Simulation summary

[MACE-MPA-0 (machine-learned potential)] tetragonal ZrPtGe2 (P4/nmm): frequency of the lowest Γ-point optical mode (negative values denote imaginary frequencies) = 54.97 cm^-1
[r2SCAN+D3(BJ)] triclinic C20H14N2O8 (P-1), under 2 GPa pressure: atomic volume = 9 Å³/atom [experiment: C20H14N2O8 (P-1) at ambient pressure: volume = 9.84 Å³/atom (296 K, diffraction)]
[HSE06] tetragonal MgCdO2 (P4/mmm) (remark: doubtful: it includes the strain energy of another functional's geometry): formation energy from the elements = -1.8 eV per atom
[GLLB-SC] wurtzite AlP (P63mc), (0001) in-plane biaxial strain of -2.25% (remark: doubtful): conduction-band effective mass = 0.39 m_0
[PBEsol] ZnBiAlSeTe3 (P1): conduction-band effective mass = 0.28 m_0
[PBEsol] tetragonal MoRh6Sn (P4/mmm), (001) in-plane biaxial strain of -2%: atomic volume = 14 Å³/atom
[LDA] hexagonal LaSH (P-6m2): conduction-band effective mass = 0.36 m_0
[PBEsol] hexagonal VSe (P63/mmc), +2.4% uniaxial deformation along [1-100] (remark: not the ground state): atomic volume = 17 Å³/atom [experiment: unstrained VSe (P63/mmc): volume = 16.59 Å³/atom (diffraction)]